r2SCAN+U predicts that MnCoF5 (C2/c, monoclinic) has a maximum local magnetic moment of 4.09 μB, a saturation magnetic polarisation Js of 0.13 T and a min(E_non-FM) − EFM of -140 meV per magnetic atom. Experimentally, RhGe (Pnma) has a formation enthalpy of -113.8 kJ/mol (direct synthesis calorimetry). r2SCAN gives orthorhombic rhodium germanide (treated as non-magnetic) a formation energy per atom of -0.56 eV/atom. HSE06 predicts that cubic perovskite barium titanate has a net magnetic moment μ of 0.00 μB per atom. r2SCAN gives Ru2SnO2Cl4 (C2/m, monoclinic) a net magnetic moment μ of 0.22 μB per atom. r2SCAN predicts that In4Pd5Th2 (R3m, rhombohedral) has a decomposition energy ΔEd (compound minus competing phases) of 41 meV per atom and a density of states at the Fermi energy of 0.57 per eV per atom. Experiment gives LaAuGe (P63mc) a volume of 23.45 Å³/atom (diffraction). r2SCAN predicts that LaAuGe (I41md) has an average volume per atom of 24.2 Å3/atom. r2SCAN gives Mn2Ni2GaGe (P-6m2) a crystallographic density Dx of 7.87 g/cc, a decomposition energy ΔEd (compound minus competing phases) of 3 meV per atom, a cohesive energy of the solid of 4.09 eV/atom and a density of states at the Fermi energy of 0.35 per eV per atom. r2SCAN gives NiVTi (Cmcm, orthorhombic) an average volume per atom of 13.6 Å3/atom. a test of r2SCAN+rVV10's magnetic order (no splitting calculated) gives TaRb2Cl6 (I4/mmm, tetragonal) an average altermagnetic splitting ⟨ΔE⟩ from HSE06 of 0.000 eV. As measured, Mn3K2S4 (orthorhombic) has a density of 2.83 g/cm³ (single crystal, X-ray). r2SCAN+rVV10 predicts that Mn3K2S4 (C2/m, monoclinic) has a crystallographic density Dx of 3.01 g/cc, a decomposition energy ΔEd (compound minus competing phases) of 34 meV per atom and a cohesive energy of the solid of 3.99 eV/atom. r2SCAN gives CoFe2 (I4/mmm, tetragonal) a crystallographic density Dx of 8.20 g/cc, a decomposition energy ΔEd (compound minus competing phases) of -1 meV per atom, a cohesive energy of the solid of 4.85 eV/atom and a density of states at the Fermi energy of 0.31 per eV per atom. r2SCAN gives Sr4SiI3Br (C2/m, monoclinic) an average volume per atom of 41.1 Å3/atom.